First-principles data

Nb2WCN2 (Imm2, #44)
functional: DFT (PBE)
energy of formation: -0.76 eV per atom

HfZr2O6 (C2, #5)
functional: DFT (PBEsol)
elastic Debye temperature: 195.5 K

RuPdNi2Ge4 (Pm), +1.5% biaxial strain in the (001) plane
functional: MACE-MPA-0 (machine-learned potential)
energy relative to the unstrained cell: 3.466 meV/atom
mean in-plane stress, positive in tension: 2.452 GPa

PbZrO3 (lead zirconate) (Amm2, #38)
functional: DFT (PBEsol)
lattice constant a: 4.115 Å
lattice constant b: 5.861 Å
lattice constant c: 5.997 Å
density: 7.955 g/cm³
mean distance to the nearest neighbour: 2.093 Å
shortest distance from Pb to another atom: 2.347 Å
experiment: a = 4.134, b = 5.89, c = 5.897 Å (diffraction, on the paper's own axes); PbZrO3 (Pbam): density 8.3 g/cm³